Computed values

Q: What does GW (G0W0@PBE) give for InAlS<sub>3</sub> (space group Cm, No. 8) (-2% axial strain in the [010] direction)?
A: The calculated smallest direct gap is 2.702 eV.

Q: What does HSE06@PBE give for orthorhombic RuTe<sub>2</sub> (under uniaxial strain of +3.6% in the [100] direction, other dimensions fixed)?
A: The calculated smallest direct gap is 1.499 eV.

Q: What does r²SCAN+rVV10 give for Pb<sub>2</sub>HgZnS<sub>4</sub> (space group Cm, No. 8)?
A: The calculated smallest direct gap is 1.168 eV.

Q: What does HSE06@PBE give for Na<sub>3</sub>TaNb<sub>2</sub>O<sub>9</sub> (space group P-3m1, No. 164) (+3% biaxial strain in (0001), no Poisson relaxation)?
A: The calculated smallest direct gap is 3.660 eV.

Experimentally, Sn3N4 (γ, spinel, Fd-3m) has a band gap of 1.55 eV.
Q: What does HSE06@PBE give for Sn<sub>3</sub>N<sub>4</sub> (space group P31c, No. 159)?
A: The calculated smallest direct gap is 1.461 eV.

Measurements on unstrained WMoSe4 (alloy, P63/mmc) find a smallest direct gap of 1.56 eV (optical absorption at room temperature).
Q: What does rev-vdW-DF2 give for WMoSe4 (space group P-6m2) (+1.5% biaxial strain in the (0001) plane, other dimensions held)?
A: The calculated smallest direct gap is 1.195 eV.

Q: What does GW (G0W0@PBE) give for BAl<sub>3</sub>As<sub>4</sub> (space group P-4m2, No. 115)?
A: The calculated smallest direct gap is 1.517 eV.

Q: What does HSE06 give for HfS<sub>2</sub> (space group Pa-3, No. 205)?
A: The calculated smallest direct gap is 1.452 eV.

Task: estimate the r²SCAN+rVV10 result for HfSn<sub>3</sub>O<sub>8</sub> (space group C2/m, No. 12) (biaxial ε<sub>∥</sub> = +1.6%, (001) plane).
Answer: calculated smallest direct gap 2.484 eV

Measurements on unstrained SiC (3C, F-43m) find a smallest direct gap of 6.0 eV (298 K).
Task: estimate the GFN1-xTB (tight binding) result for 4H-SiC (+3.6% biaxial strain in (0001), no Poisson relaxation).
Answer: calculated smallest direct gap 3.117 eV

Q: What does HSE06 give for ordered Sc<sub>0.5</sub>Ga<sub>0.5</sub>N (space group P3m1, No. 156) (lattice fixed to that of InGaN<sub>2</sub>)?
A: The calculated smallest direct gap is 3.015 eV.

Experiment gives CdS (P63mc) at ambient pressure a band gap of 2.42 eV (bulk).
Q: What does r2SCAN give for wurtzite CdS (space group P63mc) (at 2 GPa)?
A: The calculated smallest direct gap is 1.677 eV.

Task: estimate the HSE06@PBE result for Li<sub>2</sub>GaAlO<sub>4</sub> (space group C2/m, No. 12) (biaxial ε<sub>∥</sub> = +1%, (001) plane).
Answer: calculated smallest direct gap 6.413 eV

Q: What does LAK give for In2PAs (space group R3m) (+1.5% biaxial strain in the (0001) plane)?
A: The calculated smallest direct gap is 0.888 eV.

Q: What does LDA give for GaScO<sub>3</sub> (space group R3, No. 146)?
A: The calculated smallest direct gap is 4.001 eV.

Task: estimate the GW (G0W0@PBE) result for Li2ZrTeO6 (space group R3).
Answer: calculated smallest direct gap 5.221 eV

Task: estimate the revPBE result for NaSnN (space group P63mc) (-3% uniaxial strain along [0001]).
Answer: calculated smallest direct gap 1.180 eV

Task: estimate the B3LYP result for Ge<sub>2</sub>HfN<sub>4</sub> (space group Cc, No. 9) (biaxial ε<sub>∥</sub> = +0.5%, (100) plane).
Answer: calculated smallest direct gap 3.127 eV

Task: estimate the rev-vdW-DF2 result for ordered Zr<sub>0.5</sub>Hf<sub>0.5</sub>O<sub>2</sub> (space group P-4m2, No. 115).
Answer: calculated smallest direct gap 4.342 eV

Q: What does HSE06@PBE give for Zn<sub>2</sub>Ga<sub>2</sub>O<sub>5</sub> (space group P6<sub>3</sub>/mmc, No. 194)?
A: The calculated smallest direct gap is 2.772 eV.

Q: What does PBE0 give for Sc<sub>2</sub>AlGaSiO<sub>8</sub> (space group Cm, No. 8)?
A: The calculated smallest direct gap is 6.424 eV.

Task: estimate the PBE0@PBE result for ordered Ga<sub>0.375</sub>Al<sub>0.625</sub>As (space group P3m1, No. 156) (biaxial ε<sub>∥</sub> = +1.2%, (11-20) plane).
Answer: calculated smallest direct gap 2.206 eV

Q: What does HSEsol give for AlB<sub>2</sub>N<sub>2</sub>P (space group P3m1, No. 156)?
A: The calculated smallest direct gap is 2.163 eV.

Experiment gives WS2 (P63/mmc) a smallest direct gap of 1.97 eV (roughly, as the A exciton's energy, at an unstated temperature, by spectroscopic ellipsometry, on exfoliated multilayer flakes).
Q: What does GFN1-xTB (tight binding) give for WS<sub>2</sub> (space group P6<sub>3</sub>/mmc, No. 194) (under uniaxial strain of +2% in the [11-20] direction, other dimensions fixed)?
A: The calculated smallest direct gap is 1.986 eV.

Task: estimate the HSE06@PBE result for Si<sub>6</sub>C<sub>5</sub>Ge (space group R3, No. 146).
Answer: calculated smallest direct gap 2.505 eV

Task: estimate the HSE03 result for Sc5AlN6 (space group P31m) (on the lattice of Ga5AlN6).
Answer: calculated smallest direct gap 4.171 eV

Q: What does HSEsol give for Y<sub>2</sub>SiGeO<sub>7</sub> (space group Cm, No. 8)?
A: The calculated smallest direct gap is 6.160 eV.

Q: What does PBEsol give for SrTi<sub>2</sub>GeO<sub>6</sub> (space group P4/mmm, No. 123) (pressurized to 2 GPa)?
A: The calculated smallest direct gap is 2.172 eV.

Q: What does HSE06@PBE give for Ba<sub>2</sub>SrPbHf<sub>4</sub>O<sub>12</sub> (space group I4/mmm, No. 139) (-2.4% axial strain in the [100] direction)?
A: The calculated smallest direct gap is 5.433 eV.

Q: What does rev-vdW-DF2 give for WMoSTe<sub>3</sub> (space group P3m1, No. 156) (biaxial ε<sub>∥</sub> = -2%, (0001) plane)?
A: The calculated smallest direct gap is 0.625 eV.

Q: What does HSE06@PBE give for Si<sub>2</sub>O<sub>3</sub>H<sub>2</sub> (space group R-3, No. 148) (-1.2% axial strain in the [0001] direction)?
A: The calculated smallest direct gap is 8.242 eV.

Task: estimate the PBE0@PBE result for collinsite (Ca<sub>2</sub>MgH<sub>4</sub>P<sub>2</sub>O<sub>10</sub>) (biaxial ε<sub>∥</sub> = -1%, (001) plane).
Answer: calculated smallest direct gap 8.509 eV